Simulation summary

monoclinic Nb₂GaCrO₈ [C2/m]; HSE; computed band gap 4.5 eV
tetragonal PtCo₂Fe [P4/mmm]; HSE (remark: without LO-TO splitting); highest zone-center phonon frequency 244 cm-1
MoSSe [Cm], +2.25% biaxial strain in the (100) plane, other dimensions held; r2SCAN+D3(BJ); mean distance to the nearest neighbour 2.456 Å; shortest distance from Se to its first shell of neighbours 2.543 Å; longest distance from Se to its first shell of neighbours 2.548 Å
BaMgBiF [P4/nmm], +2% biaxial strain in the (001) plane, other dimensions held; GGA-PBEsol (remark: without LO-TO splitting); highest zone-center phonon frequency 256 cm-1
tetragonal Al₂SrTe₄ [P4/nbm], -1% (110) biaxial strain; r²SCAN; lowest optical phonon at the zone centre (negative if imaginary) 42.41 cm⁻¹; mean electronic relative permittivity 6.441; long-wavelength refractive index (mean over directions) 2.538
η-AuSn4 [Ccce], -0.8% biaxial strain in the (001) plane; GGA-PBEsol; volume 25 Å³/atom; vs measured: unstrained AuSn4 (Aea2): volume 24.84 Å³/atom (diffraction)
orthorhombic NbTaAl₂O₈ [Imm2]; MACE-MPA-0 (machine-learned potential); volume 11 Å³/atom
MgLuNO [Pmma]; LDA; computed smallest direct gap 1.223 eV
monoclinic Mg₂Ca₂Sr₂Sb₂AsP [Cm]; HSE; formation energy -1.1 eV/atom
trigonal InCd₂Pd₉ [P3̄m1]; PET-MAD-S 1.6 (machine-learned potential); formation energy -0.4 eV/atom
tetragonal NiGe (nickel monogermanide) [P4/nmm], -4.5% (110) biaxial strain; r²SCAN (remark: without LO-TO splitting); highest zone-center phonon frequency 367 cm-1
rhombohedral Li₂CsSb [R3̄m]; PET-MAD-S 1.6 (machine-learned potential); volume 32 Å³/atom
HgZn3S4 [P-43m]; HSE (remark: without LO-TO splitting); highest zone-center phonon frequency 317 cm-1
Sc2Ni2Te [P-6m2]; HSE12s; computed band gap 0.0 eV
C40 vanadium disilicide [P6₂22]; LDA; volume 12 Å³/atom; vs measured: volume 12.82 Å³/atom (diffraction)
hexagonal Al₂Hf [P6/mmm]; GGA-PBEsol; volume 17 Å³/atom
beta-ZrBaP₂O₈; GGA-PBEsol; computed band gap 3.9 eV
trigonal GaInBP₃ [P3m1], +0.5% (0001) biaxial strain; mTASK; computed smallest direct gap 0.868 eV
monoclinic WTa₂CN₂ [Pm]; GGA-PBEsol; formation energy -0.8 eV/atom
Li3RhO4 [Cmmm]; HSE; largest spin moment on one atom 0.986 μB
Zn2GaAl2 [P2/m]; r²SCAN; mean distance from the Zn site to its 13 nearest neighbours 2.927 Å
tetragonal GaIr₂Sc₃ [P4/mmm]; LDA; formation energy -0.9 eV/atom
monoclinic Sn₂TiSe₆ [C2/m]; r2SCAN+D3(BJ); volume 25 Å³/atom
monoclinic BeMgH₂F₂ [C2]; GGA-PBEsol (remark: doubtful: the cell and its end members may not have kept one structure); energy of mixing from BeHF and MgHF in the I212121 structure -9.847 meV/atom